First-principles data

crystal	symmetry	system	functional	mean atomic volume [Å^3/atom]	experiment
cubic RbZnF₃	-	(110) in-plane biaxial strain of -1%	PBE+D3	15	unstrained RbZnF3 (P63/mmc): volume 14.50 Å³/atom (diffraction)
calcium zinc oxide (CaZn₃O₄)	C2/m	-	DFT (LDA)	10	-
tausonite (SrTiO₃)	-	-	PET-MAD-S 1.6 (machine-learned potential)	12	volume 11.85 Å³/atom (diffraction)
TaMo2	I4/mmm	-	DFT (PBE)	17	-
ZrNiSi2	Pmn21	-0.8% biaxial strain in the (001) plane	DFT (PBE)	14	-
ZrTa4C5	R-3m	+1.5% biaxial strain in the (0001) plane	DFT (PBEsol)	11	-
titanium cadmium nitride (Ti₂CdN₂)	P4mm	external pressure of 10 GPa	DFT (PBE)	15	-
ordered W₀.₅Mo₀.₅	P2/m	(001) in-plane biaxial strain of +2%	DFT (PBEsol)	16	-
BiSeCl	Pnma	-	DFT (PBE)	29	-
Ga5AlAs5Bi	P3m1	-	DFT (PBE)	25	-
DyCeFe2Si2	P4mm	+1% biaxial strain in the (001) plane	DFT (PBEsol)	17	-
wurtzite InAs	P6₃mc	-	PW91	30	InAs (F-43m): volume 27.79 Å³/atom (diffraction)
wurtzite MgTe	-	-	revPBE	36	volume 32.42 Å³/atom (diffraction)
hafnium zirconium titanium nitride (HfZr₂Ti₃N₆)	P3m1	-	DFT (PBE)	11	-
yttrium scandium indium nitride (YSc₄In₂N₇)	Cm	+2.4% [010] uniaxial strain	DFT (PBEsol)	12	-
trigonal Te	P3₂21	-	PBE+D3(BJ)	32	volume 33.94 Å³/atom (diffraction)